Q: What does DFT-PBEsol give for a neutral missing hafnium atom (site 1 of 2) in ordered Hf₀.₅Zr₀.₂₅Ti₀.₂₅O₂ in Pm (cell size N_atoms = 24)?
A: The theoretical widest band gap in the vicinity of the Fermi level is 1.585 eV and the theoretical E_gap (HOMO-LUMO) is 0.000 eV.

Experiment gives ZrO2 (phase not stated) a band gap of 5.6 eV.
Task: estimate the DFT (LDA) result for polar orthorhombic zirconium(IV) oxide.
Answer: theoretical widest band gap in the vicinity of the Fermi level 3.829 eV and theoretical E_gap (HOMO-LUMO) 3.829 eV

Task: estimate the sX-LDA result for Ca substituting for Ta (site 2 of 2) in SrTa4O11 in P6322 (1 in 8).
Answer: theoretical widest band gap in the vicinity of the Fermi level 1.196 eV, theoretical E_gap (HOMO-LUMO) 0.245 eV, total magnetic moment per cell 3 μ_B and max. atomic spin moment ms 0.563 μ_B

Q: What does HSE03 give for a neutral missing selenium atom (site 6 of 7) in ordered Sn₀.₅Ge₀.₅S₀.₂₅Se₁.₇₅ in P3m1 (cell size N_atoms = 36)?
A: The theoretical widest band gap in the vicinity of the Fermi level is 0.296 eV and the theoretical E_gap (HOMO-LUMO) is 0.296 eV.

Q: What does hybrid DFT (HSE06) give for mercury on the zinc site (site 1 of 2) in ordered Mg₀.₂₅Zn₀.₇₅Se in I-42m (substitution level 1/12)?
A: The theoretical widest band gap in the vicinity of the Fermi level is 2.389 eV and the theoretical E_gap (HOMO-LUMO) is 2.389 eV.

Experimentally, undoped Sc2S3 (Fddd) has a band gap of 2.8 eV.
Q: What does DD-PBE0 give for carbon on the sulfur site (site 1 of 2) in discandium trisulfide in Fddd (substitution level 1/24)?
A: The theoretical widest band gap in the vicinity of the Fermi level is 1.804 eV and the theoretical E_gap (HOMO-LUMO) is 1.804 eV.

Q: What does revPBE0 give for silicon on the carbon site (4-fold site) in monoclinic calcium dicarbide-III (substitution level 1/48)?
A: The theoretical widest band gap in the vicinity of the Fermi level is 2.981 eV and the theoretical E_gap (HOMO-LUMO) is 2.981 eV.

Task: estimate the LAK result for Ge substituting for Si in MgCu2SiSe4 in I-42m (1 in 4).
Answer: theoretical widest band gap in the vicinity of the Fermi level 1.120 eV and theoretical E_gap (HOMO-LUMO) 1.120 eV

Task: estimate the DFT-PBEsol result for neutral selenium on the sulfur site (site 1 of 2) in ordered GeS₀.₄Se₀.₄Te₀.₂ in R3m (cell size N_atoms = 40).
Answer: theoretical widest band gap in the vicinity of the Fermi level 0.239 eV and theoretical E_gap (HOMO-LUMO) 0.239 eV

Task: estimate the Hartree-Fock result for Co-åkermanite (Ca₂CoSi₂O₇).
Answer: theoretical widest band gap in the vicinity of the Fermi level 14.03 eV and theoretical E_gap (HOMO-LUMO) 14.03 eV

Task: estimate the hybrid DFT (HSE06) result for a neutral Mg-on-Zn antisite (site 3 of 3) in MgZn3S2Se2 in Pm (32-atom cell).
Answer: theoretical widest band gap in the vicinity of the Fermi level 3.034 eV and theoretical E_gap (HOMO-LUMO) 3.034 eV

Task: estimate the mBEEF result for KTeOF3 in P21.
Answer: theoretical widest band gap in the vicinity of the Fermi level 4.939 eV and theoretical E_gap (HOMO-LUMO) 4.939 eV

Measurements on undoped MoO3 (Pnma) find a band gap of 2.9 eV (direct).
Q: What does DFT (LDA) give for silicon on the molybdenum site (4-fold site) in β′-molybdic anhydride (substitution level 1/8) (remark: doubtful)?
A: The theoretical widest band gap in the vicinity of the Fermi level is 0.599 eV.

Task: estimate the hybrid DFT (HSE06) result for neutral sodium on the magnesium site in NaMgIrH₆ in F-43m (cell size N_atoms = 36).
Answer: theoretical widest band gap in the vicinity of the Fermi level 3.772 eV, theoretical E_gap (HOMO-LUMO) 0.000 eV, total magnetic moment per cell 1 μ_B and max. atomic spin moment ms 0.088 μ_B

When undoped CsAuI4O12 (C2) is measured, the band gap is 2.6 eV.
Q: What does B3LYP give for a neutral missing iodine atom (site 1 of 2) in CsAuI₄O₁₂ in C2 (cell size N_atoms = 36)?
A: The theoretical widest band gap in the vicinity of the Fermi level is 2.751 eV, the theoretical E_gap (HOMO-LUMO) is 2.751 eV, the total magnetic moment per cell is 1 μ_B and the max. atomic spin moment ms is 0.460 μ_B.

Task: estimate the hybrid DFT (HSE06) result for a neutral missing germanium atom (site 2 of 2) in ZrGe₅N₈ in I-4 (cell size N_atoms = 28) (remark: doubtful: the cell, or its vacuum, may be too small for this result).
Answer: theoretical widest band gap in the vicinity of the Fermi level 1.903 eV, theoretical E_gap (HOMO-LUMO) 1.903 eV, total magnetic moment per cell 2 μ_B and max. atomic spin moment ms 0.647 μ_B